Formula & Space group & System & observed & Functional & Remark & Result \\
\hline
Cu$_{3}$Ni$_{2}$Pt & Cm, no. 8 & - & - & GGA-PBEsol & - & shortest interatomic distance 2.457 Å \\
Fe$_{3}$MnB$_{4}$ & Pmm2, no. 25 & Mn$_{Fe}^{×}$ (site 2 of 3), 32-atom host supercell, chemical potentials taken from the elemental phases & - & r²SCAN & - & E$_{form}$ -0.54 eV \\
La$_{2}$MgBaO$_{5}$ & Immm, no. 71 & Sr$_{Ba}$, 1 in every 5 substituted & - & HSE & - & ΔE$_{sub}$ 0.26 eV \\
VPd3 & P63/mmc & - & - & LDA & - & electronic density of states near the Fermi level (within about 0.2 eV) 0.908 states/eV per atom; spin polarisation in the vicinity of the Fermi level 57.13 %; largest local spin magnetic moment μ$_{spin}$ 1.039 Bohr magnetons \\
InTiO2 & C2/m & - & - & r²SCAN & - & electronic density of states near the Fermi level (within about 0.4 eV) 0.591 states/eV per atom; Voigt–Reuss–Hill shear modulus 54.01 GPa; VRH Young's modulus 143.4 GPa; isotropic Poisson ratio (VRH) 0.328; longitudinal sound speed in the polycrystalline material 6.108 km s⁻¹; polycrystalline shear wave velocity 3.092 km s⁻¹ \\
PdPb$_{2}$Cl$_{6}$ & P2$_{1}$/c, no. 14 & (001)-oriented surface, thickness t = 4.0 Å & - & HSE & - & ionization potential (IP) 7.68 eV \\
tin diselenide (SnSe$_{2}$) & Fdd2, no. 43 & - & SnSe2 (P-3m1): volume 25.64 Å³/atom (diffraction) & PET-OMat-S+D3(BJ) (machine-learned potential) & - & average volume per atom 33.6 Å3/atom \\
GaRh$_{2}$Sc$_{4}$ & R-3m, no. 166 & (0001)-oriented surface, thickness t = 7.3 Å & - & HISS & doubtful: it includes the strain energy of another functional's geometry & surface energy 1.12 J/m² \\